Experiment gives MnSnO3 (R-3) a volume of 12.02 Å³/atom (diffraction). ilmenite-type MnSnO3 was studied in PBE, where its volume equals 12.4 Å³/atom.

the Fe-Co-Ni compound Fe2Co5Ni in P4/mmm (uniaxially strained by -2% along [001]) was studied in PBEsol, where its volume equals 10.5 Å³/atom.

Within GW (G₀W₀@LDA), Janus SnSSe in P3m1 (-0.75% biaxial strain in the (0001) plane) is found to have a calculated direct band gap of 1.700 eV.

Within BLYP, a free-standing 2D crystal of SnPtSe4 (tin platinum selenide) is found to have an ionization potential (IP) of 5.29 eV.

TiVWGe6 (titanium vanadium tungsten germanide) in P2 was studied in PBE, where its minimum first-shell distance around Ti equals 2.654 Å and its distance from titanium to the furthest atom in its first coordination sphere equals 2.859 Å.

Within MACE-MPA-0 (machine-learned potential), defect chalcopyrite CdGa2Se4 is found to have a modulus of rigidity (Hill average) of 17.84 GPa, a modulus of elasticity (Hill average) of 45.14 GPa, a single-crystal elastic constant C11 of 45.34 GPa, a single-crystal elastic constant C12 of 21.16 GPa, a single-crystal elastic constant C13 of 27.01 GPa and a single-crystal elastic constant C33 of 48.70 GPa.

Within PET-OMat-S (machine-learned potential), Ba2FeNbO6 (barium iron niobium oxide) in P4/mmm (remark: not the ground state) is found to have a volume of 14.0 Å³/atom.

zinc-blende CdTe in F-43m (+3.6% [001] uniaxial strain, lateral dimensions fixed) was studied in PET-OMat-S+D3(BJ) (machine-learned potential), where its E_strain equals 6.698 meV per atom and its uniaxial stress (+ tensile, − compressive) equals 1.713 GPa.

As measured, InGaO3 (P63/mmc) has a volume of 11.42 Å³/atom (diffraction). Within SevenNet-l3i5+D3(BJ) (machine-learned potential), InGaO3 (indium gallium oxide) in Cm is found to have a volume of 12.4 Å³/atom.

TiVGe2Si2 in C2 was studied in PBEsol, where its volume equals 14.0 Å³/atom.

In the lab, KBr (Fm-3m) shows a highest zone-centre phonon of 115 cm⁻¹ (film, far-infrared transmission). Within PBEsol, rock-salt KBr (remark: without LO-TO splitting) is found to have an ω_max(Γ) of 113 cm⁻¹.

KRbAu2O4 in Amm2 was studied in MACE-MPA-0+D3(BJ) (machine-learned potential) (remark: doubtful: it relaxed to a cell whose proportions differ from the given one's by over 8%; without LO-TO splitting), where its ω_max(Γ) equals 566 cm⁻¹.

Within PBEsol, GeSiN2O in Cm (-2.25% biaxial strain in the (100) plane) is found to have a hole effective mass (harmonic mean over directions) of 1.857 mₑ, an E_strain of 12.43 meV per atom and an avg. in-plane stress (+ = tension) of -6.803 GPa.

Within r²SCAN, a sheet of WReTe4 is found to have an average DOS within approximately ±0.2 eV of the Fermi level of 0.314 states/eV per atom.

W3NbGeSi7 in Imm2 was studied in SevenNet-0 (machine-learned potential), where its lowest zone-center optical phonon frequency (negative if imaginary) equals 72.35 cm⁻¹.

Within AM05, Heusler MgNi2In in Fm-3m (-1.5% biaxial strain in the (001) plane) is found to have a volume of 14.1 Å³/atom.

Within PBEsol+D3(BJ), TlSbO2 in P4mm (-0.75% biaxial strain parallel to (001)) is found to have a calculated bandgap of 0.56 eV.

SnGe (tin germanide) in F-43m was studied in PBEsol, where its modulus of rigidity (Hill average) equals 30.38 GPa, its modulus of elasticity (Hill average) equals 76.39 GPa, its single-crystal elastic constant C11 equals 81.71 GPa, its single-crystal elastic constant C12 equals 37.80 GPa, its single-crystal elastic constant C44 equals 37.76 GPa and its ν_H equals 0.257.

the Mo-Fe-Sn compound MoFeSn in P63/mmc (-2% biaxial strain parallel to (0001)) was studied in PBEsol, where its average DOS within approximately ±0.2 eV of the Fermi level equals 0.864 states/eV per atom, its maximum local spin moment equals 1.970 μ_B, its E_strain equals 14.85 meV per atom and its avg. in-plane stress (+ = tension) equals -7.836 GPa.

YScInN3 (yttrium scandium indium nitride) in C2/m (at p = 16 GPa) was studied in WC, where its calculated direct band gap equals 1.443 eV.

Within SevenNet-l3i5 (machine-learned potential), LaBiAl2O6 (lanthanum bismuth aluminum oxide) in I-42m (remark: without LO-TO splitting) is found to have an ω_max(Γ) of 717 cm⁻¹.

Within PBEsol, CdZnO2 (cadmium zinc oxide) in Pmc21 (+1.5% biaxial strain parallel to (010)) is found to have a length of lattice vector a of 3.431 Å, a cell parameter along the b axis of 5.874 Å, a c-axis lattice parameter of 5.574 Å, a ρ of 6.203 g/cc, an average nearest-neighbor distance ⟨d_NN⟩ of 2.033 Å and a minimum first-shell distance around Cd of 2.189 Å.

A free-standing 2D crystal of GeBi2Te4 was studied in WC (remark: without LO-TO splitting), where its ω_max(Γ) equals 159 cm⁻¹.

Within r²SCAN, ZrNbSiGe in Pmm2 is found to have a ρ of 6.777 g/cc, an average nearest-neighbor distance ⟨d_NN⟩ of 2.664 Å, a length of lattice vector a of 3.769 Å, a cell parameter along the b axis of 7.642 Å, a c-axis lattice parameter of 4.846 Å and an average of the 12 shortest interatomic distances from the Nb site of 2.919 Å.

Measurements on unstrained SrCl2 (Fm-3m) find a band gap of 7.5 eV (Cl K and L2). Within GW (G₀W₀@PBE), fluorite-type SrCl2 in Fm-3m (-2% biaxial strain parallel to (001)) is found to have a calculated bandgap of 7.62 eV.

Cu2InAlO4 in R-3m (+2% uniaxial strain along [0001]) was studied in PBEsol, where its E_strain equals 5.088 meV per atom.

Within LDA, Pb3SnS4 (lead tin sulfide) in Cmmm is found to have a bulk modulus K of 65 GPa.

Within GW (G₀W₀@PBE), Ca3ZnO4 (calcium zinc oxide) in Pm-3m is found to have a calculated direct band gap of 2.533 eV.

GaBN2 in P-62m (at p = 2 GPa) was studied in rev-vdW-DF2, where its volume equals 10.9 Å³/atom.

CsLiZnF4 in P4/mmm (at 6 GPa) was studied in mBJ, where its electron band mass equals 0.70 mₑ.

Sc3InGa2N6 in C2 was studied in r²SCAN, where its hole effective mass (harmonic mean over directions) equals 0.532 mₑ.

SnSi3Ge4 in P3m1 (-1% biaxial strain in the (11-20) plane) was studied in PBEsol, where its length of lattice vector a equals 3.987 Å, its c-axis lattice parameter equals 13.07 Å, its ρ equals 4.520 g/cc, its average nearest-neighbor distance ⟨d_NN⟩ equals 2.412 Å, its minimum first-shell distance around Sn equals 2.509 Å and its distance from tin to the furthest atom in its first coordination sphere equals 2.564 Å.